Calculated properties

[r2SCAN meta-GGA] tetragonal SrCaF4 (P4/mmm, No. 123): formation energy from the elements = -4.23 eV per atom
[DFT-LDA] monoclinic LiLaAg15Ga8Al7Se32 (P2, No. 3), compare: mixture: LDA equilibrium volume = 23.64 Å³ per atom, formation energy in the local density approximation = -0.534 eV per atom
[r2SCAN meta-GGA] trigonal NaCuMgTe2 (P3m1, No. 156): D_calc = 4.47 g cm⁻³, decomposition energy (negative if stable) = 24 meV/atom, cohesive energy E_c = 3.02 eV per atom
[r2SCAN meta-GGA] Ru2MnIn (Fm-3m): bulk modulus B_0 = 188 GPa
[r2SCAN meta-GGA] L10 VPt, elements: metals: lowest antisite pair formation energy = 1.54 eV
[r2SCAN meta-GGA] monoclinic AlTaO4 (aluminum tantalate) (C2/m, No. 12), (010) face: surface formation energy = 1.14 J m-2
[rev-vdW-DF2] orthorhombic Nb2O5 (niobium pentoxide) (Pbam, No. 55): volume = 12.4 Å³ per atom [measured: Nb2O5 (C2/c): volume = 11.91 Å³/atom (diffraction)]
[GGA-PBEsol] trigonal Ca3Ga3Ge2SbO14 (P321, No. 150): shear elastic modulus = 34 GPa, elastic modulus = 93 GPa
[r2SCAN meta-GGA] MgMn3Au2Te12 (Pm): volume = 29.2 Å³ per atom
[the study of doping limits (r2SCAN+rVV10, against HSE06's band edges)] chalcopyrite zinc tin nitride: p-type doping limit relative to the valence band maximum = 0.87 eV, n-type Fermi-level pinning position below the conduction band edge = -1.14 eV
[r2SCAN meta-GGA] K6SeS2 (Immm): self-trapping energy of the hole polaron = 0.41 eV, hole polaron level depth (ε_pol − E_VBM) = 0.93 eV
[r2SCAN meta-GGA] orthorhombic LaIrS3 (Pnma, No. 62): volume = 19.7 Å³ per atom